DFT results

According to r2SCAN, LaMg2As2 [P-3m1] ((0001)-plane biaxial strain: +4.5%) has a DOS near EF (about ±0.2 eV) of 0.438 states/eV per atom and an average in-plane normal stress (+ tensile, − compressive) of 4.587 GPa. According to PBEsol, Al5Ru3Ti [Imm2] (under 5 GPa pressure) has a cell volume per atom of 16 Å3/atom. At the HSE12s level, KNa2Bi [Pmmn] shows a calculated VBM–CBM gap of 0.3 eV. At the r2SCAN level, AlB4NP4 [R3m] (under 5 GPa pressure) shows a DOS near EF (about ±0.2 eV) of 0.151 states/eV per atom. At the DD-r²SCANH level, LiBSe2 [I-42d] (-1% axial strain in the [001] direction) shows a calculated VBM–CBM gap of 3.3 eV. According to CHGNet 0.3.0+D3(BJ) (machine-learned potential), WTiAg2O6 [R3] has a frequency of the lowest Γ-point optical mode (negative values denote imaginary frequencies) of 56.64 cm^-1. According to HSE06, Pb5GeO8 [P-1] has a calculated direct gap Eg,dir of 3.435 eV and a median photon energy of the optical transitions of 6.438 eV. At the rev-vdW-DF2 level, S [P21/c] shows an electron effective mass m* of 0.79 m0. At the PBEsol level, NiCoTa [Cmcm] shows a cell volume per atom of 13 Å3/atom. According to PET-OMat-S (machine-learned potential), Zn5Mg2S5Se2 [Cm] has a bulk modulus of 60 GPa. According to SevenNet-l3i5 (machine-learned potential), YInCO [P63mc] has a bulk modulus of 111 GPa. At the r2SCAN level, ordered Hf0.75Ti0.25O2 [P-4m2] (in the Hf3ZrO8 lattice) shows an electron effective mass m* of 1.41 m0. At the AM05 level, ordered In0.5Ga0.5N [P3m1] shows a cell volume per atom of 14 Å3/atom. According to PET-OMAD-S (machine-learned potential), Al3In2N3P2 [R3m] has a cell volume per atom of 16 Å3/atom. According to r2SCAN, Sn4Cd4Se7Te [Pmm2] (in the Cd4Zn4Se7Te lattice) has a calculated VBM–CBM gap of 0.0 eV. At the HSE06 level, ZnRu2W [Fm-3m] shows a calculated VBM–CBM gap of 0.0 eV. At the SevenNet-l3i5 (machine-learned potential) level, Hf2SrBaO6 [Fm-3m] shows a formation energy per atom of -3.4 eV atom⁻¹. According to HSE06, rutile SnO2 [P42/mnm] ((100)-plane biaxial strain: +1.5%) has a calculated VBM–CBM gap of 2.7 eV. When SnO2 (P42/mnm) is measured, the band gap is 3.6 eV (n-type). At the PBEsol+DMFT level, AlCr2TiC2 [P63/mmc] (+1% axial strain in the [0001] direction) shows a calculated VBM–CBM gap of 0.0 eV. According to r2SCAN, InGa3PSb3 [Amm2] (remark: doubtful) has an extinction coefficient κ (λ = 589 nm) of 1.134. According to LAK, SrSnZr2O6 [R3] (at 16 GPa) has an electron effective mass m* of 0.77 m0. According to rVV10, C5H8NO3PS [P21/c] (under 3 GPa pressure) has a cell volume per atom of 9 Å3/atom. When C5H8NO3PS (P21/c) at ambient pressure is measured, the volume is 10.40 Å³/atom (200 K, diffraction). According to PBEsol, Y5CSe4 [I4/m] (remark: without LO-TO splitting) has a highest-frequency Γ mode without LO–TO splitting of 414 cm^-1. At the HSE06 level, MnLaSb2 [P4/nmm] shows a net magnetization of 0.0 μB per atom. At the PET-OMat-S (machine-learned potential) level, Ir3FeTa2 [Cmmm] shows a formation energy per atom of -0.6 eV atom⁻¹. According to r²SCAN-L, hexagonal Fe3Ge (-1.2% axial strain in the [0001] direction) has a DOS near EF (about ±0.2 eV) of 0.562 states/eV per atom, a DOS spin polarization near EF of -19.27 % and a largest on-site spin moment of 2.230 μ_B. Experiment gives unstrained Fe3Ge (hexagonal kagome, Mn3Sn type, P63/mmc) an ordered moment of 2 μB (for Fe). According to PBEsol, AgPSe2 [R-3m] has a formation energy per atom of 0.0 eV atom⁻¹. At the r2SCAN level, NiSr2SeO6 [I4/m] (in the Sr2NiTeO6 lattice) shows a mean nearest-neighbour (NN) spacing of 2.029 Å and a mean bond length between the Se site and its 6 nearest neighbours of 1.844 Å. According to rVV10, Ta2Se5 [Pmmn] has an electron effective mass m* of 0.61 m0. At the r2SCAN level, SnVS3Se [Ima2] ((001)-plane biaxial strain: +1%) shows a DOS near EF (about ±0.4 eV) of 0.455 states/eV per atom, a DOS spin polarization near EF of 65.24 %, a largest on-site spin moment of 1.267 μ_B, a strain energy Es of 1.082 meV/atom and an average in-plane normal stress (+ tensile, − compressive) of 0.816 GPa. At the PBEsol level, ordered W0.75Mo0.25O3 [I4mm] ((110)-plane biaxial strain: +1%) shows a calculated direct gap Eg,dir of 0.333 eV. At the PET-OMat-S (machine-learned potential) level, SrBa3Ge2O6 [P-3m1] shows a cell volume per atom of 19 Å3/atom.